Crystal & Space group & Case & Method & Result & observed \\
\hline
Heusler TiRu2Al & Fm-3m & on the lattice of WRu2Al & GGA-PBEsol & average DOS within approximately ±0.2 eV of the Fermi level 0.898 states/eV per atom; average electron speed at the Fermi level 3.326 10⁵ m/s; direction-averaged Drude plasma frequency 4.785 eV; orientationally averaged ρλ figure of merit 8.293 10⁻¹⁶ Ω m² & - \\
TiTaNb2 & P4mm & - & r²SCAN & average DOS within approximately ±0.2 eV of the Fermi level 1.517 states/eV per atom; average electron speed at the Fermi level 4.126 10⁵ m/s & - \\
Nb$_{2}$CAs & P6$_{3}$/mmc, No. 194 & on the lattice of Nb2CSn & GGA-PBE & average DOS within approximately ±0.2 eV of the Fermi level 0.630 states/eV per atom & - \\
TaWRuC & P-6m2 & - & r²SCAN & average DOS within approximately ±0.2 eV of the Fermi level 0.541 states/eV per atom & - \\
Al & - & - & WC & average DOS within approximately ±0.2 eV of the Fermi level 0.407 states/eV per atom; direction-averaged Drude plasma frequency 12.51 eV; orientationally averaged ρλ figure of merit 4.963 10⁻¹⁶ Ω m² & plasma energy 14.9 eV, product of resistivity and mean free path 7.6 10⁻¹⁶ Ω m² (single crystal, by Fuchs' model, residual resistivity against thickness) \\
fluorite-type PtGa$_{2}$ & Fm$\bar{3}$m, No. 225 & -3% biaxial strain in the (110) plane & GGA-PBE & average DOS within approximately ±0.2 eV of the Fermi level 0.369 states/eV per atom; average electron speed at the Fermi level 10.64 10⁵ m/s; mean in-plane stress (negative in compression) -4.545 GPa & - \\
Ru2RhAg & P3m1 & - & GGA-PBE & average DOS within approximately ±0.2 eV of the Fermi level 1.087 states/eV per atom; average electron speed at the Fermi level 3.972 10⁵ m/s & - \\
tetragonal LaC$_{2}$ & - & - & GGA-PBE & average DOS within approximately ±0.2 eV of the Fermi level 0.343 states/eV per atom; average electron speed at the Fermi level 7.145 10⁵ m/s & - \\
HfZr$_{2}$N$_{3}$ & P$\bar{3}$m1, No. 164 & - & GGA-PBEsol & average DOS within approximately ±0.2 eV of the Fermi level 0.304 states/eV per atom; G$_{Hill}$ 164.7 GPa; Young's modulus E in the Hill approximation 411.4 GPa; C$_{11}$ 483.3 GPa; C$_{12}$ 149.9 GPa; C$_{13}$ 187.7 GPa & - \\
AlB2-type NbB2 & P6/mmm & +2% uniaxial strain along [11-20] & GGA-PBE & average DOS within approximately ±0.2 eV of the Fermi level 0.349 states/eV per atom; average electron speed at the Fermi level 7.805 10⁵ m/s; direction-averaged Drude plasma frequency 8.020 eV; orientationally averaged ρλ figure of merit 6.546 10⁻¹⁶ Ω m²; E$_{strain}$ 5.700 meV atom⁻¹; uniaxial stress (+ tensile, − compressive) 9.549 GPa & - \\
Ti2CGe MAX phase & P63/mmc & +1.5% uniaxial strain along [0001], other dimensions held & RPBE & average DOS within approximately ±0.2 eV of the Fermi level 0.435 states/eV per atom; E$_{strain}$ 2.430 meV atom⁻¹; uniaxial stress (+ tensile, − compressive) 3.892 GPa & - \\
GaSbBP$_{3}$ & P3m1, No. 156 & on the lattice of GaAlBP3 & LAK & average DOS within approximately ±0.2 eV of the Fermi level 0.432 states/eV per atom & - \\
hexagonal MgB$_{2}$ & - & - & LDA & average DOS within approximately ±0.2 eV of the Fermi level 0.235 states/eV per atom; average electron speed at the Fermi level 8.356 10⁵ m/s & - \\
Ti2In & I4/mmm & on the lattice of Ti2Cd & r²SCAN & average DOS within approximately ±0.2 eV of the Fermi level 1.090 states/eV per atom; average electron speed at the Fermi level 2.898 10⁵ m/s; direction-averaged Drude plasma frequency 4.426 eV; bare in-plane plasma frequency ω$_{p}$,ab 4.761 eV; unscreened plasma frequency along c 3.665 eV; orientationally averaged ρλ figure of merit 9.117 10⁻¹⁶ Ω m² & - \\
α-Ti & - & -1.2% biaxial strain in the (0001) plane & LDA & average DOS within approximately ±0.2 eV of the Fermi level 1.110 states/eV per atom; average electron speed at the Fermi level 2.494 10⁵ m/s; direction-averaged Drude plasma frequency 3.892 eV; bare in-plane plasma frequency ω$_{p}$,ab 3.805 eV; unscreened plasma frequency along c 4.061 eV; orientationally averaged ρλ figure of merit 11.52 10⁻¹⁶ Ω m² & unstrained Ti (P63/mmc): plasma energy 2.52 eV (Drude fit by eye to infrared optical constants) \\
TiC2 & P6/mmm & - & GGA-PBEsol & average DOS within approximately ±0.2 eV of the Fermi level 0.343 states/eV per atom; average electron speed at the Fermi level 4.790 10⁵ m/s & - \\
YAs & Fm$\bar{3}$m, No. 225 & on the lattice of ScAs & GGA-PBEsol & average DOS within approximately ±0.2 eV of the Fermi level 0.130 states/eV per atom; direction-averaged Drude plasma frequency 3.268 eV; orientationally averaged ρλ figure of merit 37.27 10⁻¹⁶ Ω m² & - \\
Pt & - & -1.6% uniaxial strain along [110] & r²SCAN & average DOS within approximately ±0.2 eV of the Fermi level 1.718 states/eV per atom; average electron speed at the Fermi level 4.373 10⁵ m/s; direction-averaged Drude plasma frequency 8.928 eV; orientationally averaged ρλ figure of merit 3.631 10⁻¹⁶ Ω m²; E$_{strain}$ 2.043 meV atom⁻¹; uniaxial stress (+ tensile, − compressive) -3.043 GPa & unstrained Pt (Fm-3m): plasma energy 6.6 eV (300 K, infrared Drude fit) \\
RuAl & P4/mmm, No. 123 & on the lattice of RuIr & GGA-PBEsol & average DOS within approximately ±0.2 eV of the Fermi level 1.117 states/eV per atom; direction-averaged Drude plasma frequency 7.647 eV; bare in-plane plasma frequency ω$_{p}$,ab 7.887 eV; unscreened plasma frequency along c 7.142 eV; orientationally averaged ρλ figure of merit 4.876 10⁻¹⁶ Ω m²; (ρλ)_ab 4.548 10⁻¹⁶ Ω m² & - \\
RuCuAl & I4mm & on the lattice of NiCuAl & GGA-PBE & average DOS within approximately ±0.2 eV of the Fermi level 0.910 states/eV per atom; average electron speed at the Fermi level 3.097 10⁵ m/s & - \\
Li$_{3}$Au & Fm$\bar{3}$m, No. 225 & -1.5% uniaxial strain along [001] & SCAN & average DOS within approximately ±0.2 eV of the Fermi level 0.292 states/eV per atom; average electron speed at the Fermi level 7.861 10⁵ m/s; E$_{strain}$ 0.128 meV atom⁻¹; uniaxial stress (+ tensile, − compressive) -0.109 GPa & - \\
ScCu & Pm$\bar{3}$m, No. 221 & on the lattice of YCu & GGA-PBEsol & average DOS within approximately ±0.2 eV of the Fermi level 0.814 states/eV per atom; average electron speed at the Fermi level 4.294 10⁵ m/s; direction-averaged Drude plasma frequency 4.658 eV; orientationally averaged ρλ figure of merit 10.94 10⁻¹⁶ Ω m² & - \\
hcp Ag & - & at 4.5 GPa & SCC-DFTB (tight binding) & average DOS within approximately ±0.2 eV of the Fermi level 0.334 states/eV per atom; average electron speed at the Fermi level 11.58 10⁵ m/s & - \\
rock-salt TaC & Fm$\bar{3}$m, No. 225 & - & GGA-PBE & average DOS within approximately ±0.2 eV of the Fermi level 0.311 states/eV per atom; average electron speed at the Fermi level 9.659 10⁵ m/s; direction-averaged Drude plasma frequency 8.298 eV; orientationally averaged ρλ figure of merit 6.960 10⁻¹⁶ Ω m² & plasma energy 7.9 eV (fit to optical phase data) \\